Ge<sub>2</sub>O<sub>6</sub>TiZr (R3m), -1.2% [0001] uniaxial strain
functional: PBE
volume: 13.6 Å³/atom

HfO<sub>6</sub>Sr<sub>2</sub>Ti (P4/mcc)
functional: PBEsol
volume: 12.7 Å³/atom

Co (Fm-3m)
functional: r2SCAN
volume: 10.8 Å³/atom
measured: volume 11.13 Å³/atom (291 K, diffraction)

O<sub>3</sub>ScTi (P3m1), at 5 gigapascals
functional: PET-OMat-S (machine-learned potential)
volume: 10.4 Å³/atom

GeSeSnTe (R3m)
functional: PBE
volume: 28.4 Å³/atom

GeO<sub>6</sub>Si<sub>2</sub> (C222), -1% (001) biaxial strain
functional: PBEsol
volume: 14.5 Å³/atom

β-lithium aluminide (Fd-3m), at 4 gigapascals
functional: PBE
volume: 15.0 Å³/atom

rhombohedral elemental antimony
functional: PBEsol
volume: 29.7 Å³/atom
measured: volume 30.14 Å³/atom (diffraction)

ClCuLaP (R3m)
functional: PBE
volume: 32.2 Å³/atom

F<sub>4</sub>PbSr (P4/mmm)
functional: PBEsol
volume: 16.5 Å³/atom

AlGa<sub>3</sub>In<sub>2</sub>N<sub>6</sub> (Pm), +0.75% (001) biaxial strain
functional: GFN1-xTB (tight binding)
volume: 14.4 Å³/atom

CdO<sub>2</sub>Zn (P3m1), -1.5% (0001) biaxial strain
functional: PBEsol
volume: 13.7 Å³/atom